Calculated properties

In2Si4O11 (P-1) by HSE06+D3 → computed direct gap Eg,dir 4.147 eV
W2VHfO10 (Cm) by r2SCAN meta-GGA → density of electronic states g(E) within roughly 0.4 eV on either side of the Fermi level 0.124 states/eV per atom, spin polarization near the Fermi level 76.08 %, maximum local spin moment 0.729 Bohr magnetons
GaRh2U2 (P4/mbm) by DFT (PBEsol) → lowest q = 0 optical phonon frequency ν_opt (minus sign if imaginary) 58.23 1/cm
AlCu3Mn4 (Immm) by DFT (PBEsol) → enthalpy of formation 0.04 eV/atom
Pb3GeSe4 (I4/mmm) by MACE-MPA-0 (machine-learned potential) → enthalpy of formation -0.45 eV/atom
Al2GaFe3 (P4/mmm) by WC → computed band gap 0.00 eV
CuCr4AlSe8 (F-43m), -2% uniaxial strain along [110] by PET-OMat-S (machine-learned potential) → volume per atom 20.6 Å3/atom
hcp In (P63/mmc) by DFT (PBEsol) → density of electronic states g(E) within roughly 0.2 eV on either side of the Fermi level 0.457 states/eV per atom, Fermi velocity averaged over the Fermi surface 13.77 10⁵ m/s, Voigt–Reuss–Hill shear modulus 3.20 GPa, aggregate Young's modulus Y (VRH) 9.38 GPa, ΔE relative to I4/mmm 5.21 meV atom⁻¹, Poisson's ratio (Hill) 0.464; vs measured: In (A6, I4/mmm): shear modulus 3.68 GPa, Young's modulus 10.6 GPa; In (I4/mmm): Poisson's ratio 0.4498 (293 K)
Ir3CuAl4 (P2/m), on the lattice of Co3CuAl4 by DFT (PBEsol) → density of electronic states g(E) within roughly 0.2 eV on either side of the Fermi level 0.301 states/eV per atom
AgYBaSe3 (Cmcm), +2% biaxial strain in the (001) plane, other dimensions held by r2SCAN meta-GGA → mean nearest-neighbour (NN) spacing 2.794 Å, d_min(Ag–first shell) 2.624 Å, longest Ag–neighbour distance in the first coordination sphere 2.671 Å
InAl4P4As (Imm2) by SevenNet-l3i5 (machine-learned potential) → lowest q = 0 optical phonon frequency ν_opt (minus sign if imaginary) 63.76 1/cm
ordered Ba0.8Ca0.2O (I4/m) by r2SCAN meta-GGA (remark: doubtful) → conduction-band effective mass 0.55 m_e
GaCo2Ge (Fm-3m), +1.5% uniaxial strain along [111] by SCAN+rVV10 → density of electronic states g(E) within roughly 0.2 eV on either side of the Fermi level 0.323 states/eV per atom, Fermi velocity averaged over the Fermi surface 6.140 10⁵ m/s, spin polarization near the Fermi level 18.69 %, maximum local spin moment 0.824 Bohr magnetons
GaZn3Y4 (R-3m), +2.4% uniaxial strain along [1-100] by r2SCAN meta-GGA → computed band gap 0.00 eV
NiCo3Nb2Si6 (R3m) by MACE-MPA-0 (machine-learned potential) → bulk modulus 176 GPa
NiSr2O3Br (P4/nmm) by r²SCAN+rVV10 → enthalpy of formation -2.34 eV/atom
CrCa5Se6 (C2/m) by DFT (PBEsol) → computed band gap 0.00 eV
MnAsS4 (C2/m), spins up-up-down by r²SCAN+rVV10 → magnetic moment per atom 0.13 Bohr magnetons per atom
Ge2AlTaO6 (R-3) by HSE06 hybrid DFT → computed band gap 2.98 eV
Ti2HfSiO8 (Pmmn) by TPSS (remark: doubtful: it includes the strain energy of another functional's geometry) → enthalpy of formation -3.03 eV/atom
BaSrBi4O12 (C2/m), +1.6% biaxial strain in the (001) plane by DSH → computed band gap 3.75 eV
Ga5AlCu2La2 (Amm2), +2.4% uniaxial strain along [001], other dimensions held by HISS+SOC → density of electronic states g(E) within roughly 0.2 eV on either side of the Fermi level 0.276 states/eV per atom
gamma''-Ni3Nb, +0.75% biaxial strain in the (001) plane by PET-MAD-S 1.6 (machine-learned potential) → volume per atom 12.1 Å3/atom; vs measured: unstrained Ni3Nb (I4/mmm): volume 12.14 Å³/atom (diffraction)
V5S2 (I4/mmm) by HSE06+D3(BJ) → computed band gap 0.00 eV